LDA predicts that γ-AlTi (space group P4/mmm, tetragonal) (under biaxial strain of -2.4% in the (100) plane) has a mean atomic volume of 14.8 Å3/atom.
MACE-MPA-0 (machine-learned potential) gives Ti3Cr2N5 (titanium chromium nitride) (space group C2/m, monoclinic) a mean atomic volume of 9.0 Å3/atom.
PBE predicts that InGaN2 (indium gallium nitride) (space group P-4m2, tetragonal) has a mean atomic volume of 13.8 Å3/atom.
MEAM (force field) predicts that B2 AlCo (space group Pm-3m, cubic) (pressure: 6 GPa) has a mean atomic volume of 11.3 Å3/atom.
PBE predicts that FeNiTi2O6 (space group R3) (-2% biaxial strain in the (0001) plane) has a mean atomic volume of 10.2 Å3/atom.
CHGNet 0.3.0 (machine-learned potential) predicts that Ni4FeRu3 intermetallic (space group R-3m, rhombohedral) (pressure: 7.5 GPa) has a mean atomic volume of 11.7 Å3/atom.
PBE gives sphalerite ZnTe (under biaxial strain of +1.2% in the (001) plane) a mean atomic volume of 29.8 Å3/atom. In the lab, unstrained ZnTe (F-43m) shows a volume of 28.22 Å³/atom (diffraction).
SevenNet-0 (machine-learned potential) gives CuZnO2 (copper zinc oxide) (space group F-43m, cubic) a mean atomic volume of 12.0 Å3/atom.
SevenNet-0 (machine-learned potential) predicts that InGaAl2N4 (indium gallium aluminum nitride) (space group Pm, monoclinic) (under biaxial strain of +1.5% in the (010) plane) has a mean atomic volume of 12.4 Å3/atom.
MACE-MPA-0 (machine-learned potential) gives Ge3Si (space group P3m1, trigonal) (under biaxial strain of +1.2% in the (0001) plane) a mean atomic volume of 23.1 Å3/atom.
CHGNet 0.3.0 (machine-learned potential) gives V2GaN (vanadium gallium nitride) (space group P63/mmc, hexagonal) (+1% [0001] uniaxial strain) a mean atomic volume of 11.7 Å3/atom.
PBE+D3(BJ) gives NbPF (space group P-6m2) a mean atomic volume of 15.4 Å3/atom.
r²SCAN+rVV10 predicts that LaLuGa2O6 (lanthanum lutetium gallium oxide) (space group I-42m, tetragonal) has a mean atomic volume of 11.1 Å3/atom.
PBE predicts that PtNiAl2 intermetallic (space group Pmn21, orthorhombic) (-4.5% [010] uniaxial strain) has a mean atomic volume of 13.7 Å3/atom.
PBE gives Mg2Ag3In3 intermetallic (space group P-6m2, hexagonal) a mean atomic volume of 20.8 Å3/atom.
rigid-ion Morse (force field) predicts that Ba3ZrTi2O9 (barium zirconium titanium oxide) (space group Pmm2, orthorhombic) (-1% [001] uniaxial strain) (remark: doubtful) has a mean atomic volume of 13.5 Å3/atom.
PBE predicts that Dy2FeSn3 intermetallic (space group P63/mmc, hexagonal) has a mean atomic volume of 23.2 Å3/atom.
MACE-MPA-0 (machine-learned potential) predicts that In2ClBr (space group P4/mmm, tetragonal) has a mean atomic volume of 31.0 Å3/atom.
PET-MAD-S 1.6 (machine-learned potential) gives Ru2Ni intermetallic (space group P4/nmm, tetragonal) (under biaxial strain of +1% in the (100) plane) a mean atomic volume of 12.7 Å3/atom.
PBEsol predicts that MgGeSSe (space group R3m, rhombohedral) has a mean atomic volume of 20.5 Å3/atom.
SevenNet-l3i5 (machine-learned potential) predicts that CdZnSnO4 (cadmium zinc tin oxide) (space group Pmma, orthorhombic) has a mean atomic volume of 13.4 Å3/atom.
PET-OMat-S (machine-learned potential) predicts that TiPt2PdSi4 (titanium platinum palladium silicide) (space group Pm, monoclinic) (under biaxial strain of -4.5% in the (001) plane) has a mean atomic volume of 14.7 Å3/atom.
PET-MAD-S 1.6 (machine-learned potential) gives Ru4Ge3Si (space group R3, rhombohedral) (under biaxial strain of +1% in the (11-20) plane) a mean atomic volume of 14.3 Å3/atom.
PBE predicts that B2 NiMn (space group Pm-3m) (at 10 GPa) has a mean atomic volume of 11.7 Å3/atom. Experimentally, NiMn (P4/mmm) at ambient pressure has a volume of 11.89 Å³/atom (diffraction).
CHGNet 0.3.0 (machine-learned potential) gives HfZrO4 (hafnium zirconium oxide) (space group P-4m2, tetragonal) (pressure: 12 GPa) a mean atomic volume of 10.8 Å3/atom.
AM05 predicts that TiHf2SiO8 (space group I-4m2, tetragonal) (+1.2% [110] uniaxial strain) has a mean atomic volume of 11.4 Å3/atom.
PBEsol gives Al2PAs (space group R3m) a mean atomic volume of 21.7 Å3/atom.
PBEsol predicts that B3Al2NP4 (space group Cm, monoclinic) has a mean atomic volume of 15.3 Å3/atom.
PET-MAD-S 1.6 (machine-learned potential) predicts that TaNb3VN5 (tantalum niobium vanadium nitride) (space group R3m, rhombohedral) (pressure: 2 GPa) has a mean atomic volume of 10.3 Å3/atom.
optB88-vdW gives TaP (space group Fm-3m) a mean atomic volume of 16.3 Å3/atom.
PW91 gives NiAs-type NiTe (space group P63/mmc) a mean atomic volume of 18.9 Å3/atom. Experiment gives NiTe (P63/mmc) a volume of 18.45 Å³/atom (diffraction).
MACE-MPA-0 (machine-learned potential) predicts that HfNb3O8 (space group Immm) (+2.4% biaxial strain in the (010) plane) has a mean atomic volume of 12.8 Å3/atom.